First-principles data

Compound; Symmetry; Method; Bulk modulus [GPa]; experiment
AlC2P; I-42d, tetragonal; r2SCAN; 212; -
CaZn3O4; Pmn21; r2SCAN; 123; -
BaCdSiO4; Ama2; r2SCAN; 67; -
Nb5AlSb2; I4/mcm, tetragonal; r²SCAN+rVV10; 175; -
MnFeCo2; Fm-3m, cubic; r2SCAN; 200; -
SrPbSe2; R-3m, rhombohedral; r²SCAN+rVV10; 50; -
Fe3Co3Ni2; R-3m, rhombohedral; r2SCAN; 196; -
TlGeTe2; P21/c, monoclinic; r²SCAN+rVV10; 19; -
Cd2AsI; I-42d, tetragonal; r²SCAN+rVV10; 35; -
FeVO3; R-3, rhombohedral; r²SCAN+U; 218; -
Pb3CdTe4; Pm-3m; r²SCAN+rVV10; 46; -
ordered Ta1.5Nb0.5N3; P63/mcm, hexagonal; r²SCAN+rVV10; 221; -
AlVO4; C2/m, monoclinic; r2SCAN; 175; -
Si2Te3; P-31m, trigonal; r²SCAN+D4; 29; -
D022 TaPd3; -; r2SCAN; 231; -
LaCuO3; Ibca, orthorhombic; r²SCAN+U; 101; -
GeSi2O6; P212121; r2SCAN; 17; -
3R β-In2Se3; -; r²SCAN+rVV10; 37; In2Se3 (beta' (monoclinic, layered), C2/m): bulk modulus = 41.7 GPa (powder, synchrotron XRD in diamond anvil cell)
Zr2TiO6; P21/c, monoclinic; r2SCAN; 185; -
La2NiIrO6; P21/c; r²SCAN+U; 172; -
Li2Mn2OF6; P-1, triclinic; r²SCAN+U; 60; -
BaTb2PdO5; Pnma, orthorhombic; PBEsol; 119; -
ordered LiGa1.4Al0.6SnSb; Pmm2, orthorhombic; r²SCAN+rVV10; 51; -
LiNbIrGa; F-43m, cubic; r²SCAN+rVV10; 188; -
Zr3GeB4; P-6m2, hexagonal; r2SCAN; 192; -
Be3Ti4N6; R3m, rhombohedral; r2SCAN; 265; -
IrGe; P63/mmc, hexagonal; r2SCAN; 206; -
C49-TiSi2; -; r2SCAN; 135; TiSi2 (Fddd): bulk modulus = 148.9 GPa (single crystal, Hill average of Nakamura's measured elastic constants)
BeGeP2; P-4m2, tetragonal; r2SCAN; 93; -
ThIrSn; P-62m, hexagonal; LDA; 155; -
Tl4TiSnO6; P21/c, monoclinic; r²SCAN+U; 28; -
NaMgBi; P4/nmm; r²SCAN+rVV10; 27; -